First-principles data

We ran PBEsol+D3 on a neutral As-site vacancy (V_As) (next to 1 Al) in Ba₃AlAs₃ (space group Cmce) (28-atom cell) (remark: doubtful: the moment doesn't fit the electron count, so bands are partly filled on this k-mesh) and found that its calculated largest energy gap near the Fermi level is 0.357 eV and its calculated HOMO-LUMO energy gap ΔEHL is 0.000 eV.
We ran PBE0@PBE on HfGeO₄ (space group Cmmm) and found that its calculated largest energy gap near the Fermi level is 3.974 eV and its calculated HOMO-LUMO energy gap ΔEHL is 3.974 eV.
As measured, HfO2 (P21/c) has a band gap of 5.54 eV (monoclinic, single crystal, optical measurement quoted from earlier work). We ran HSE06 hybrid DFT on monoclinic HfO2 (space group P21/c) and found that its calculated largest energy gap near the Fermi level is 5.647 eV and its calculated HOMO-LUMO energy gap ΔEHL is 5.647 eV.
In experiments on undoped ZrO2 (P21/c), the band gap is 5.5 eV. When substitutional Hf on the Zr site (Hf_Zr) in rutile-type ZrO₂ (space group P4₂/mnm) (1 in 8) is calculated with HSE06@PBE, the calculated largest energy gap near the Fermi level is 5.602 eV and the calculated HOMO-LUMO energy gap ΔEHL is 5.602 eV.
We ran HSEsol on ordered W₀.₅Mo₀.₅Te₂ (space group P6̄m2) and found that its calculated largest energy gap near the Fermi level is 1.176 eV and its calculated HOMO-LUMO energy gap ΔEHL is 1.176 eV.
We ran DFT-LDA on PbCdPF (space group P4/nmm) and found that its calculated largest energy gap near the Fermi level is 0.570 eV and its calculated HOMO-LUMO energy gap ΔEHL is 0.570 eV.
We ran HSE06+D3(BJ) on substitutional P on the O site (P_O) in HCaOCl (space group P6₃mc) (25% P) (remark: doubtful) and found that its calculated largest energy gap near the Fermi level is 1.393 eV, its net spin magnetic moment per cell is 0.375 Bohr magnetons and its maximum local spin moment is 0.181 Bohr magnetons.
We ran DFT (PBEsol) on neutral Li at an interstitial site (Liᵢ) in ordered AlAs₀.₅Sb₀.₅ (space group R3m) (28-atom cell) and found that its calculated largest energy gap near the Fermi level is 0.472 eV and its calculated HOMO-LUMO energy gap ΔEHL is 0.000 eV.